{"compound": "Hf3ZrO8", "space_group": "Cmmm", "method": "PBE", "volume [Å³/atom]": 12.8}
{"compound": "CoMnF4", "space_group": "Cmmm", "system": "+0.8% uniaxial strain parallel to [100]", "method": "PBEsol", "volume [Å³/atom]": 12.1}
{"compound": "Co6Zn4O13", "space_group": "Fmm2", "method": "PBE+U", "volume [Å³/atom]": 13.4}
{"compound": "Nb2Ta2TiN5", "space_group": "I4/mmm", "method": "r2SCAN", "volume [Å³/atom]": 10.5}
{"compound": "LuNbO4 (lutetium niobate)", "space_group": "P-4m2", "method": "r²SCAN+D3(BJ)-ATM", "volume [Å³/atom]": 11.1}
{"compound": "ZnCdSe2", "space_group": "R3m", "system": "biaxial ε∥ = +4.5%, (0001) plane", "method": "SevenNet-l3i5 (machine-learned potential)", "volume [Å³/atom]": 28.2}
{"compound": "MoZrN2", "space_group": "P-6m2", "system": "biaxial ε∥ = +2%, (0001) plane", "method": "SevenNet-l3i5 (machine-learned potential)", "volume [Å³/atom]": 11.6}
{"compound": "HgBr (mercurous bromide)", "space_group": "I4/mmm", "system": "+1.6% uniaxial strain parallel to [100]", "method": "r²SCAN+D3(BJ)", "volume [Å³/atom]": 30.4, "measured": "unstrained HgBr (I4/mmm): volume = 30.00 Å³/atom (diffraction)"}